In the lab, Fe2P (P-62m) shows a formation enthalpy of -38.5 kcal/mol (298 K). B3LYP predicts that Fe$_{2}$P (diiron phosphide) in P-62m, no. 189 has a formation enthalpy of -0.14 eV per atom.
In experiments on RuSb2 (Pnnm), the formation enthalpy is -50.4 kJ/mol, or -0.174 eV per atom (give or take 0.016, by direct synthesis calorimetry). vdW-DF2 gives marcasite-type ruthenium diantimonide in Pnnm, no. 58 a formation enthalpy of -0.05 eV per atom.
Measurements on RuO2 (P42/mnm) find a formation enthalpy of -72 kcal/mol (298 K). PBE+D3 predicts that pyrite-type ruthenium dioxide has a formation enthalpy of -0.98 eV per atom.
PBE0 gives Cs2 Ge3 Te8 Zn1 in P2$_{1}$2$_{1}$2$_{1}$, no. 19 a formation enthalpy of -0.51 eV per atom.
As measured, La1 Ni1 (Cmcm) has a formation enthalpy of -49.6 kJ/mol, or -0.257 eV/atom (CrB type). optB86b-vdW predicts that La1 Ni1 in Cmcm, no. 63 has a formation enthalpy of -0.34 eV per atom.
Experimentally, Co1 Sc2 (I4/mcm) has a formation enthalpy of -80.09 kJ/mol, or -0.2767 eV/atom (powder, direct synthesis calorimetry). r2SCAN0 gives Co1 Sc2 in I4/mcm, no. 140 a formation enthalpy of -0.12 eV per atom.
r2SCAN+D3 predicts that Cu3Au-type HfRh$_{3}$ has a formation enthalpy of -0.79 eV per atom.
BLYP gives Eu1 P2 Zn2 in P-3m1, no. 164 a formation enthalpy of -0.75 eV per atom.
When YPd3 (Pm-3m) is measured, the formation enthalpy is -316 kJ/mol, or -0.8188 eV/atom (direct synthesis calorimetry). PET-OMat (a learned potential that was trained on PBE), at its own relaxed structure and not DFT's predicts that AuCu3-type YPd$_{3}$ has a formation enthalpy of -0.87 eV per atom.
In the lab, GeS (Pnma) shows a formation enthalpy of -69 kJ/mol (orthorhombic). HSEsol gives orthorhombic GeS in Pnma a formation enthalpy of -0.27 eV per atom.
In the lab, CsIO3 (phase not stated) shows a formation enthalpy of -526.3 kJ/mol (298 K). vdW-DF3-opt2 gives CsIO$_{3}$ (cesium iodate) in R3m, no. 160 a formation enthalpy of -1.11 eV per atom.
Measurements on SnSe (Pnma) find a formation enthalpy of -0.4315 eV/atom (298 K, Knudsen effusion mass spectrometry). HSE06 predicts that alpha-tin selenide in Pnma, no. 62 has a formation enthalpy of -0.44 eV per atom.
vdW-DF3-opt2 predicts that Cs1 Cu2 I3 in Cmcm, no. 63 has a formation enthalpy of -0.63 eV per atom.
As measured, Co2TiGa (Fm-3m) has a formation enthalpy of -216.8 kJ/mol, or -0.5617 eV/atom (powder, 298 K, high-temperature direct synthesis calorimetry). revPBE+D3 gives Co2TiGa in Fm-3m a formation enthalpy of -0.61 eV per atom.
As measured, Ni2Si (Pnma) has a formation enthalpy of -0.456 eV/atom. HSE06 predicts that Ni$_{2}$Si (dinickel silicide) in Pnma, no. 62 has a formation enthalpy of -0.57 eV per atom.
In the lab, YAg (Pm-3m) shows a formation enthalpy of -0.278 eV/atom. LDA predicts that B2 YAg has a formation enthalpy of -0.37 eV per atom.